Computed values

* TiTaCo₃Al₃ (P-4m2): PET-OMat-S (machine-learned potential) volume 13.7 Å³/atom
* ZnSe, -2% (001) biaxial strain: RPBE+D3 volume 22.4 Å³/atom; vs experiment: unstrained ZnSe (F-43m): volume = 22.55 Å³/atom (diffraction)
* Li3PS2Se2 (P21): PET-OMAD-S (machine-learned potential) volume 20.7 Å³/atom
* W₅Mo₃ (P2), at a pressure of 16 GPa: PBE volume 15.3 Å³/atom
* YScV2Si4S4 (I4mm), +0.8% biaxial strain in the (001) plane: PBEsol volume 15.7 Å³/atom
* Ni₃Cu₃In₂ (R-3m): r2SCAN volume 13.2 Å³/atom
* Fe2AuGa (Fm-3m): PBEsol volume 13.4 Å³/atom
* Cs₄SeS₄ (P-43m), +3% (111) biaxial strain: PBEsol+D3(BJ) volume 35.7 Å³/atom
* K2GeF6 (P-3m1), +0.75% uniaxial strain along [0001]: PBEsol volume 14.2 Å³/atom; vs experiment: unstrained K2GeF6 (P-3m1): volume = 14.13 Å³/atom (diffraction)
* Al₈Te₂Se₃S₃ (P3m1): PET-MAD-S 1.6+D3(BJ) (machine-learned potential) volume 25.1 Å³/atom
* WTi₂Se₆ (C2/m): rVV10 volume 22.0 Å³/atom
* beta-GaAlO₃ (C2/m), +1.2% (010) biaxial strain: MACE-MPA-0+D3(BJ) (machine-learned potential) volume 10.4 Å³/atom
* BaSrTi2O6 (Cm): PBE volume 12.9 Å³/atom
* Al₂O₃ (R3m): PBEsol volume 9.1 Å³/atom; vs experiment: Al2O3 (R-3c): volume = 8.50 Å³/atom (diffraction)
* Se (Pm-3m): LDA volume 21.4 Å³/atom; vs experiment: Se (P21/c): volume = 30.13 Å³/atom (diffraction)
* tetragonal ZrO₂, -1% (001) biaxial strain: PBEsol volume 10.9 Å³/atom; vs experiment: unstrained ZrO2 (P42/nmc): volume = 11.16 Å³/atom (diffraction)
* InGa3As3Sb (Cm), +3% uniaxial strain along [001]: r2SCAN volume 26.1 Å³/atom
* LiGaSe2 (R3m): PBE volume 24.2 Å³/atom; vs experiment: LiGaSe2 (Pna21): volume = 22.98 Å³/atom (diffraction)
* layered Li₂MnO₃ (C2/m), +1.5% strain applied along the [100] axis: MACE-MPA-0 (machine-learned potential) (remark: not the ground state) volume 8.8 Å³/atom; vs experiment: unstrained Li2MnO3 (C2/m): volume = 8.24 Å³/atom (diffraction)
* NaNbO₃ (Amm2), -3% strain applied along the [010] axis: PBEsol volume 12.2 Å³/atom; vs experiment: unstrained NaNbO3 (Pbcm): volume = 11.92 Å³/atom (diffraction)
* KScZr2O6 (Amm2): PBE volume 14.4 Å³/atom
* CsCl-type MnHg (Pm-3m), -3% biaxial strain in the (111) plane: MACE-MPA-0 (machine-learned potential) volume 17.7 Å³/atom; vs experiment: unstrained MnHg (Pm-3m): volume = 18.38 Å³/atom (diffraction)
* Ti (Fm-3m): GFN1-xTB (tight binding) volume 18.3 Å³/atom; vs experiment: Ti (P63/mmc): volume = 17.66 Å³/atom (diffraction)
* wurtzite InAs (P63mc): PET-MAD-S 1.6 (machine-learned potential) volume 28.4 Å³/atom; vs experiment: InAs (F-43m): volume = 27.79 Å³/atom (diffraction)